bcc indium metal (1 1 0) (film 10.8 angstroms in thickness) was studied in PBEsol+SOC, where its electronic DOS in a window of about ±0.2 eV centered on the Fermi energy equals 0.525 states/eV per atom.

Within PBEsol+D3(BJ), a freestanding sheet of 4H-stannic sulfide (layer count 1) is found to have an electron affinity (EA) of 5.16 eV. When SnS2 (P-3m1) is measured, the electron affinity is 4.16 eV (single crystal, 300 K, slight surface contamination, possible band bending, XPS and IPES).

tetragonal ordered Hf0.75Ti0.25C (1 1 0) (No. 123) (film 9.1 angstroms in thickness) was studied in PBEsol, where its average nearest-neighbor distance equals 2.200 angstrom, its slab thickness between the outermost nuclei equals 6.912 angstrom and its minimum nearest-neighbour distance equals 2.076 angstrom.

Within PBEsol, cubic LaPtSb (lanthanum platinum antimonide) (No. 216) is found to have a lattice parameter a of 6.765 angstrom.

Within PBE, the (100) surface of GaAl4As5 (Imm2) (4.1 Å film) is found to have a calculated band-gap energy of 1.90 eV.

Within RPBE+D3, tetragonal lithium tetraselenophosphate (1 0 0) (No. 121) (film 11.9 angstroms in thickness) is found to have an ionization energy of 5.27 eV.

A freestanding sheet of monoclinic TaSnS4 (tantalum tin sulfide) (No. 10) (thickness of 2 layers) was studied in LDA, where its electronic DOS in a window of about ±0.2 eV centered on the Fermi energy equals 0.382 states/eV per atom.

The (100) surface of GaNbO4 (I-4m2) (7.6 Å film) was studied in BLYP, where its ionization energy equals 6.95 eV.

Within PBEsol, the neutral V_O defect (site 3 of 6) in rhombohedral Zn3InAlO6 (zinc indium aluminum oxide) (No. 160) (supercell size: 33 atoms) is found to have a mean radial displacement of the defect's first coordination shell (positive outward) of -0.138 angstrom and a largest displacement magnitude among host-lattice atoms of 0.262 angstrom.

Within PBEsol, the neutral Hf_Zr defect (site 1 of 3) in rhombohedral HfZr3C3N (No. 160) (32-atom supercell, referenced to the pure elements) is found to have an E_form of -0.16 eV.

The (110) surface of B2 HfCo (Pm-3m) (6.7 Å film) was studied in PBE, where its surface formation energy equals 1.74 J m-2.

A neutral O vacancy (next to 3 Al and 1 Mg) in MgZnAl4O8 (F-43m) (28-atom cell) was studied in PBEsol, where its mean radial displacement of the defect's first coordination shell (positive outward) equals -0.050 angstrom and its largest displacement magnitude among host-lattice atoms equals 0.189 angstrom.

Within LDA, a neutral S-on-Sn antisite (site 2 of 2) in Sn2PtSSe5 (P3m1) (36-atom cell) is found to have a calculated energy separation between the highest filled and lowest empty states of 0.000 eV.

Within PBEsol+D3(BJ), orthorhombic RbAuS (rubidium gold sulfide) (No. 63) is found to have a volume per atom of 26.7 Å^3/atom. Experimentally, it has a volume of 29.63 Å³/atom (diffraction).

The (001) surface of CrGeTe2 (Pnnm) (8.1 Å film) was studied in PET-OMat-S (machine-learned potential), where its surface formation energy equals 0.29 J m-2.

rhombohedral ordered Ga0.5Al0.5N (11-20) (No. 160) (film 4.7 angstroms in thickness) was studied in PBEsol, where its average nearest-neighbor distance equals 1.836 angstrom, its slab thickness between the outermost nuclei equals 3.268 angstrom and its minimum nearest-neighbour distance equals 1.797 angstrom.

A freestanding sheet of Hf4PtS8Se2 was studied in RPBE, where its calculated band-gap energy equals 1.11 eV.

KLaZr2O6 (I-42m) was studied in AM05, where its directionally averaged hole effective mass (harmonic mean) equals 1.302 m_e.

Within PW91, rhombohedral LaYGa2O6 (lanthanum yttrium gallium oxide) (No. 155) is found to have a volume per atom of 11.9 Å^3/atom.

Within AM05, tetragonal intermetallic PtAu (No. 123) (remark: doubtful: it includes the strain energy of another functional's geometry) is found to have an alloy formation energy referenced to the Fm-3m phases of platinum and gold of 79.57 meV per atom.

The (1 0 0) face of tetragonal BaCu2As2 (barium copper arsenide) (No. 139) (film 10.5 angstroms in thickness) was studied in r²SCAN+D3(BJ), where its calculated band-gap energy equals 0.00 eV.

A neutral H interstitial in L11 NiCu (R-3m) (32-atom cell) was studied in PBEsol, where its maximum local spin moment equals 0.005 μ_B.

AlN (Fm-3m) was studied in PBEsol, where its highest Γ-point phonon frequency of the simulation cell equals 709.5 cm⁻¹.

Within r2SCAN, monoclinic Sc2AlB5N8 (No. 8) is found to have a ΔEf of -1.14 eV/atom.